First-principles data

ZrNiBi (Pmma) was studied in r²SCAN+D3(BJ), where its cell volume per atom equals 21.9 Å³/atom.

orthorhombic Sc3FeAg2 (No. 65) was studied in GGA-PBEsol, where its cell volume per atom equals 17.7 Å³/atom.

Within r²SCAN+D3(BJ), AgSb2Te4 (R-3m) is found to have a cell volume per atom of 29.8 Å³/atom.

Within r²SCAN, triclinic CuAg3Hg2Si2S8 (No. 1) is found to have a cell volume per atom of 21.5 Å³/atom.

Within MACE-MPA-0 (machine-learned potential), SrPbSi (Pnma) is found to have a cell volume per atom of 28.7 Å³/atom.

Within LDA, orthorhombic Mg2PbSe2Te (No. 36) is found to have a cell volume per atom of 30.8 Å³/atom.

cubic YAgCuIn (No. 216) was studied in r²SCAN, where its cell volume per atom equals 19.6 Å³/atom.

Within EAM (force field), FePt5Ni6 (Immm) is found to have a cell volume per atom of 12.2 Å³/atom.

tetragonal SrCaMo2O8 (No. 82) was studied in GGA-PBEsol, where its cell volume per atom equals 13.6 Å³/atom.

monoclinic TaV3B4 (No. 8) was studied in PET-MAD-S 1.6 (machine-learned potential), where its cell volume per atom equals 9.6 Å³/atom.

Within HSE, monoclinic K2Li3Br5 (No. 12) is found to have a cell volume per atom of 27.8 Å³/atom.

Within r²SCAN, orthorhombic Ti4InN2S (No. 38) is found to have a cell volume per atom of 13.3 Å³/atom.

monoclinic InGa2As2Sb (No. 8) was studied in HSE, where its cell volume per atom equals 26.6 Å³/atom.

Within r²SCAN+rVV10, monoclinic ScCr3W2 (No. 8) is found to have a cell volume per atom of 14.2 Å³/atom.

Within GGA-PBEsol, Ba4MgZnBi4 (I222) is found to have a cell volume per atom of 37.3 Å³/atom.

SrZnAsF (P4/nmm) was studied in GGA-PBEsol, where its cell volume per atom equals 18.7 Å³/atom.

Within GGA-PBEsol, Ir3Co (P-6m2) is found to have a cell volume per atom of 13.3 Å³/atom.

Within PET-OMat-S (machine-learned potential), tetragonal TiTa2NbC4 (No. 119) is found to have a cell volume per atom of 11.1 Å³/atom.

orthorhombic Zn5IrPd10 (No. 71) was studied in r²SCAN, where its cell volume per atom equals 14.5 Å³/atom.

Within GGA-PBEsol, orthorhombic LiAg3Bi4Zr2O8Se4 (No. 21) is found to have a cell volume per atom of 16.0 Å³/atom.

tetragonal CaLaCo4Ge4 (No. 123) was studied in GGA-PBEsol, where its cell volume per atom equals 16.1 Å³/atom.

Within r²SCAN, La2Pd2ZnSn (Pmc21) is found to have a cell volume per atom of 23.1 Å³/atom.

orthorhombic Rh2Ir3Pt3 (No. 21) was studied in r²SCAN+SOC, where its cell volume per atom equals 14.5 Å³/atom.

Within r²SCAN, monoclinic SrLuF5 (No. 15) is found to have a cell volume per atom of 13.3 Å³/atom.

Within GGA-PBEsol, rhombohedral NiSnSb (No. 166) is found to have a cell volume per atom of 20.5 Å³/atom.

Within r²SCAN+D4, trigonal CeH2P2O6 (No. 164) is found to have a cell volume per atom of 13.8 Å³/atom. When CeH2P2O6 (P-3m1) is measured, the volume is 14.28 Å³/atom (293 K, diffraction).

cubic ScZrNi2 (No. 225) was studied in SevenNet-l3i5 (machine-learned potential), where its cell volume per atom equals 16.4 Å³/atom.

Within PET-MAD-S 1.6 (machine-learned potential), orthorhombic Ta3V2Re6Si (No. 65) is found to have a cell volume per atom of 15.0 Å³/atom.

monoclinic CrMnRu2 (No. 12) was studied in GGA-PBEsol, where its cell volume per atom equals 12.8 Å³/atom.

Na3LiC2O6 (P-6m2) was studied in SevenNet-l3i5+D3(BJ) (machine-learned potential), where its cell volume per atom equals 12.0 Å³/atom.

Within HSE, SrCaYAgSe4 (P2/m) is found to have a cell volume per atom of 26.3 Å³/atom.

Within MACE-MPA-0 (machine-learned potential), monoclinic BaHfAs2O8 (No. 12) is found to have a cell volume per atom of 16.7 Å³/atom.